Within PET-OMat-S (machine-learned potential), CeRh2B2C (space group I4/mmm) is found to have a V/N of 12.6 Å³/atom. As measured, it has a volume of 12.52 Å³/atom (diffraction).
Te₄AsP₃S₂ (space group Cm) was studied in r²SCAN+D3(BJ), where its V/N equals 26.1 Å³/atom.
LiBC (lithium borocarbide) (space group P6₃/mmc) was studied in GGA-PBEsol, where its V/N equals 7.6 Å³/atom.
Within r²SCAN+rVV10, TiHfZr₇ (space group P6̄m2) is found to have a V/N of 22.0 Å³/atom.
Within r2SCAN meta-GGA, Lu₂O₂Se (lutetium oxyselenide) (space group P3̄m1) is found to have a V/N of 16.3 Å³/atom.
ZnCo3Te4O12 (space group P-1) was studied in r²SCAN+rVV10 (remark: not the ground state), where its V/N equals 11.9 Å³/atom.
Within HISS, Ag3Hg2In3Te2Se6 (space group P1) is found to have a V/N of 29.5 Å³/atom.
ordered Hg₀.₅Zn₀.₅S₀.₅Se₀.₅ (space group R3m) was studied in r2SCAN meta-GGA, where its V/N equals 24.3 Å³/atom.